Calculated properties

Within r2SCAN meta-GGA, a (101̄2) slab of Ti₃Nb₂Ga₃ (space group P6₃/mcm) is found to have a surface energy of 2.04 J/m².
Interstitial S in Y₅ZrN₆ (space group C2/m) was studied in r2SCAN meta-GGA (remark: with one N atom pushed out of its site), where its volume that one added S atom takes up equals 22.3 Å³.
Ba₇AgGa₅Se₁₅ (space group P31c) was studied in r2SCAN+rVV10, where its volume equals 29.0 Å³ per atom.
Ga₄GeSb₂Te (space group I4̄2m) was studied in HSE06 hybrid DFT, where its calculated band gap equals 0.79 eV.
Within r2SCAN meta-GGA, a (010) slab of TiCu₃ (space group Pmmn) is found to have a surface energy of 2.08 J/m².
A (010) slab of CsBaFe₄As₄ (space group Cmmm) was studied in r2SCAN meta-GGA, where its work function equals 1.99 eV.
La₃MgAlS₇ (space group P6₃) was studied in r2SCAN meta-GGA, where its mean electron mass equals 1.15 electron masses.
Within r2SCAN meta-GGA, a (221) slab of Mo₃B₂ (space group P4/mbm) is found to have a surface energy of 3.07 J/m².
Within a calculation of effective masses (r2SCAN on HSE06's structure, without spin-orbit coupling), Ag3PS4 (space group Pmn21) is found to have a distance from the electrons' edge to the other spin's of 0.00 eV, an electrons' distance to the next band at their edge of 1.10 eV, a holes' least distance to the next band, among the states near their edge of 0.28 eV, a hole mass in the lightest direction of 0.56 mₑ, a hole mass in the heaviest direction of 1.87 mₑ and a distance from the holes' edge to the other spin's of 0.00 eV.
A (011̄5) slab of CdGaPS (space group R3m) was studied in r2SCAN meta-GGA (remark: may be polar), where its surface energy equals 0.85 J/m².
GaCrO₃ (space group P2₁/m) was studied in r2SCAN+U+rVV10, where its net moment equals 0.00 μB per atom.
A (001) slab of CrGa₂ (space group I4/mmm) was studied in r2SCAN meta-GGA, where its work function equals 4.21 eV.
A (110) slab of PtAg₂S (space group Cmcm) was studied in RPBE, where its surface energy equals 0.28 J/m².
Within r2SCAN meta-GGA, a (111) slab of SrGd₂BeO₅ (space group Pna2₁) is found to have a surface energy of 1.31 J/m².
Within r2SCAN meta-GGA, Pb7Ni8InI8O48 (space group P1) is found to have an energy of formation of -0.80 eV per atom.
Within BEEF-vdW, cubic Laves phase GdNi₂ (remark: the magnetic order is undecided) is found to have a largest atomic moment of 6.95 μB, a magnetisation of 0.00 T, a size of the spin polarisation at Fermi level of 0.00 % and a lead of parallel spins over the best other order of -3 meV per magnetic atom. Experimentally, GdNi2 (Fd-3m) has a saturation magnetisation of 1.696 T (MgCu2 type, 0 K).
A (001) slab of HoAgTe₂ (space group P4̄2₁m) was studied in r2SCAN meta-GGA (remark: 4f levels left out), where its semilocal electron affinity equals 3.87 eV and its semilocal ionisation energy equals 4.96 eV.
Ga₃AsSe₃ (space group Cm) was studied in HSE06 hybrid DFT, where its calculated least direct gap equals 1.36 eV and its calculated band gap with spin-orbit coupling equals 1.31 eV. When Ga2.25As0.75Se2.25 (alloy, sphalerite, F-43m) is measured, the band gap is 1.7 eV (conductivity and Hall vs temperature).
Within DFT-LDA, Ti₃NbAl₂C₂ (space group P3m1) is found to have an energy of formation of -0.73 eV per atom.
CaAuSb (space group F4̄3m) was studied in r2SCAN meta-GGA, where its net moment equals 0.00 μB per atom.
Within HSE06 with spin-orbit coupling where it matters, over all directions, hexagonal perovskite Ba₃MgSb₂O₉ is found to have a mean electron mass of 0.40 electron masses.
Rh₂CoSn (space group I4/mmm) was studied in r2SCAN meta-GGA, where its calculated band gap equals 0.00 eV.
A neutral Ti vacancy in Ba2TiO4 (space group P21/c) (Ti-rich) was studied in r2SCAN meta-GGA, where its defect formation energy equals 12.58 eV.
Cs₄Au₄Se₇ (space group Pmc2₁) (treated as non-magnetic) was studied in r2SCAN meta-GGA, where its volume equals 34.4 Å³ per atom.
Within HSE06 hybrid DFT, AlNbO4 (space group I41md) is found to have an energy of formation of -2.87 eV per atom.
Within r2SCAN+rVV10, Ba₃Pd₄Bi₄ (space group Immm) is found to have an elongation of the equilibrium shape of 1.12, a flatness of the equilibrium shape of 1, a share of the equilibrium shape on its main form of face of 29 %, a mean surface energy of the equilibrium shape of 0.763 J/m², a formation energy of a 5 nm particle of -0.595 eV per atom and a sphericity of the equilibrium shape of 0.95.
Within r2SCAN meta-GGA, BaPd₂Ge (space group Pmmn) is found to have a bulk modulus of 60 GPa.
Within r2SCAN meta-GGA, Li2SrCoO4 (space group I-42m) is found to have an energy of formation of -2.01 eV per atom.
Within PBEsol ΔSCF, scaled to measurement, BaZnGeS₄ (space group I222) is found to have an estimated energy of Ce³⁺'s lowest 4f-5d absorption of 3.34 eV.
Lu₃PtAl₃Ge₂ (space group P6̄2m) was studied in r2SCAN meta-GGA, where its energy of formation equals -0.94 eV per atom.
A (221) slab of B2 TiTc was studied in r2SCAN meta-GGA, where its surface energy equals 2.88 J/m².
Within HSE06 hybrid DFT, Cd₂As₂O₇ (space group C2/c) is found to have a calculated least direct gap of 3.95 eV and a calculated band gap with spin-orbit coupling of 3.70 eV.